{"compound": "NiO2", "space_group": "P63mc", "system": "sheet, 4 layers", "method": "HSEsol", "ionization energy [eV]": 9.64}
{"compound": "orthorhombic MgZnSe2", "space_group": "Pmc21, no. 26", "system": "(010) facet, film thickness 21.3 Å", "method": "MS0", "ionization energy [eV]": 6.02}
{"compound": "rhombohedral InGa3P3As", "space_group": "R3m, no. 160", "system": "(11-20) facet, film thickness 7.9 Å", "method": "HSE", "ionization energy [eV]": 5.66}
{"compound": "Pb4Cd2S3Se3", "space_group": "C2/m", "system": "(010) surface, 18.5 Å film", "method": "GGA-PBEsol", "ionization energy [eV]": 4.34}
{"compound": "Al2B4N5P", "space_group": "R3", "system": "sheet, 1 layer", "method": "DFT-LDA", "remark": "doubtful", "ionization energy [eV]": 5.66}
{"compound": "trigonal LaSnSbO6", "space_group": "P312, no. 149", "system": "(11-20) facet, film thickness 8.0 Å", "method": "GGA-PBEsol", "ionization energy [eV]": 6.90}
{"compound": "monoclinic HgZn2Te3", "space_group": "Cc, no. 9", "system": "(010) facet, film thickness 19.8 Å", "method": "r²SCAN", "ionization energy [eV]": 5.28}
{"compound": "hexagonal Y2CS", "space_group": "P63/mmc, no. 194", "system": "(11-20) facet, film thickness 7.3 Å", "method": "GGA-PBEsol", "ionization energy [eV]": 3.18}
{"compound": "InGa4N2As3", "space_group": "R3m", "system": "(11-20) surface, 5.6 Å film", "method": "HSE", "remark": "doubtful: the cell's symmetry or starting geometry may have kept it from a lower structure", "ionization energy [eV]": 5.41}
{"compound": "orthorhombic CdZnTe2", "space_group": "Pmc21, no. 26", "system": "(110) facet, film thickness 7.7 Å", "method": "HSE12", "ionization energy [eV]": 5.95}
{"compound": "orthorhombic K2CuNbSe4", "space_group": "Fddd, no. 70", "system": "(010) facet, film thickness 6.7 Å", "method": "r²SCAN", "ionization energy [eV]": 4.65}
{"compound": "orthorhombic TiO2", "space_group": "Pnma, no. 62", "system": "(001) facet, film thickness 18.1 Å", "method": "HSEsol", "ionization energy [eV]": 7.67, "experiment": "TiO2 (P42/mnm): ionisation energy = 7.36 eV (single crystal, (001) face, photoelectron spectroscopy)"}
{"compound": "HfWSi2C4", "space_group": "P3m1", "system": "(11-20) surface, 8.0 Å film", "method": "HSE12s+SOC", "remark": "doubtful: this k-mesh is coarse for a metal", "ionization energy [eV]": 4.16}
{"compound": "monoclinic MgCd2STe2", "space_group": "Cm, no. 8", "system": "(010) facet, film thickness 11.0 Å", "method": "PBEsol+D3(BJ)", "ionization energy [eV]": 5.54}
{"compound": "cubic Rb3Bi", "space_group": "Fm-3m, no. 225", "system": "(110) facet, film thickness 12.6 Å", "method": "HSE", "ionization energy [eV]": 2.55}
{"compound": "Sn2HfF8", "system": "substitutional Ga impurity at the Sn site in a sheet, on 1 of 8 sublattice sites", "method": "GGA-PBEsol", "remark": "doubtful", "ionization energy [eV]": 5.01}
{"compound": "rhombohedral YBiO3", "space_group": "R-3, no. 148", "system": "(0001) facet, film thickness 19.7 Å", "method": "HSE", "ionization energy [eV]": 6.90}
{"compound": "LaMnSbO6", "space_group": "P312", "system": "(11-20) surface, 5.1 Å film", "method": "HISS", "ionization energy [eV]": 8.54}
{"compound": "ZrS2Br2", "system": "substitutional Sb impurity at the S site (site 1 of 2) in a sheet, doped with 25% antimony", "method": "r²SCAN", "remark": "doubtful", "ionization energy [eV]": 5.71}
{"compound": "orthorhombic Rb2CuTaSe4", "space_group": "Fddd, no. 70", "system": "(010) facet, film thickness 10.4 Å", "method": "r²SCAN", "ionization energy [eV]": 4.54}
{"compound": "ε-InSe", "system": "2D slab, 2 layers thick", "method": "optB88-vdW", "ionization energy [eV]": 5.88}
{"compound": "cubic LaFeF6", "space_group": "Fm-3m, no. 225", "system": "(001) facet, film thickness 4.3 Å", "method": "GGA-PBEsol", "ionization energy [eV]": 5.87}
{"compound": "SbAlTe3", "space_group": "P21/m", "system": "(010) surface, 8.1 Å film", "method": "HSE12s", "ionization energy [eV]": 5.74}
{"compound": "GaAl2N2P", "space_group": "P3m1", "system": "(11-20) surface, 8.3 Å film", "method": "HISS", "ionization energy [eV]": 5.36}